Within r²SCAN, from the Fermi surface, YLaGe3 in C2221 is found to have a ⟨ωp⟩ of 1.15 eV. Within PBEsol, from the Fermi surface, Nb2RbO4 in Cmc21 is found to have a ⟨ωp⟩ of 2.21 eV. GaAuZn2O4 in R3m was studied in r²SCAN, from the Fermi surface, where its ⟨ωp⟩ equals 1.97 eV. Within r²SCAN, from the Fermi surface, B1 ZrN is found to have a ⟨ωp⟩ of 8.93 eV. In experiments on ZrN (Fm-3m), the plasma energy is 8.08 eV (film, Drude-Lorentz fit to a published dielectric function). Within r²SCAN, from the Fermi surface, YRhGe in Pnma is found to have a ⟨ωp⟩ of 3.05 eV.